DFT results

Experimentally, NaInAs2O7 (C2/c) has a volume of 13.10 Å³/atom (293 K, diffraction). With mBEEF, we obtain for NaInAs2O7 (C2) a volume per atom of 13 Å³ per atom.